crystal & space group & system & method & remark & result & measured \\
\hline
HfTeHI & R3m, #160 & neutral iodine vacancy (V$_\text{I}$), supercell size: 28 atoms & DD-r2SCANH & - & calculated maximum gap around the Fermi energy 0.798 eV; calculated energy gap between occupied and unoccupied states 0.326 eV; net spin magnetisation per cell 1 μB; largest local spin magnetic moment μ$_{spin}$ 0.054 μB & - \\
WSeTe & Pmmn, #59 & neutral selenium antisite on the tellurium site (Se$_\text{Te}$), supercell size: 24 atoms & r2SCAN+rVV10 & - & calculated maximum gap around the Fermi energy 0.988 eV; calculated energy gap between occupied and unoccupied states 0.988 eV & - \\
Nb$_6$Mg$_3$O$_{11}$ & P$\bar{3}$m1, #164 & oxygen-site bromine (Br$_\text{O}$) (next to 1 Mg and 3 Nb), 1-in-22 replacement & HSE06 & - & calculated maximum gap around the Fermi energy 0.870 eV; calculated energy gap between occupied and unoccupied states 0.000 eV & - \\
β-TaNO & - & tantalum-site platinum (Pt$_\text{Ta}$), 1-in-8 replacement & DSH & - & calculated maximum gap around the Fermi energy 2.144 eV; calculated energy gap between occupied and unoccupied states 2.144 eV; net spin magnetisation per cell 1 μB; largest local spin magnetic moment μ$_{spin}$ 0.644 μB & undoped TaNO (P21/c): band gap = 2.5 eV \\
Ga$_7$PAs$_5$Sb & P1, #1 & gallium-site lead (Pb$_\text{Ga}$) (site 3 of 7), 1-in-14 replacement & r2SCAN & - & calculated maximum gap around the Fermi energy 0.227 eV; calculated energy gap between occupied and unoccupied states 0.000 eV & - \\
rhombohedral perovskite GaLaO$_3$ & - & - & HSE06 & - & calculated maximum gap around the Fermi energy 5.499 eV; calculated energy gap between occupied and unoccupied states 5.499 eV & GaLaO3 (Pnma): band gap = 4.4 eV \\
NbLa$_2$O$_5$ & I4/m, #87 & - & WC & - & calculated maximum gap around the Fermi energy 1.606 eV; calculated energy gap between occupied and unoccupied states 1.606 eV & - \\
MnWO₄ & Cmcm & neutral vacant O site (Va_O) (3-fold site), 36-site supercell & HSE06 & not the ground state & calculated maximum gap around the Fermi energy 2.850 eV; calculated energy gap between occupied and unoccupied states 2.850 eV; net spin magnetisation per cell 30 μB; largest local spin magnetic moment μ$_{spin}$ 4.412 μB & - \\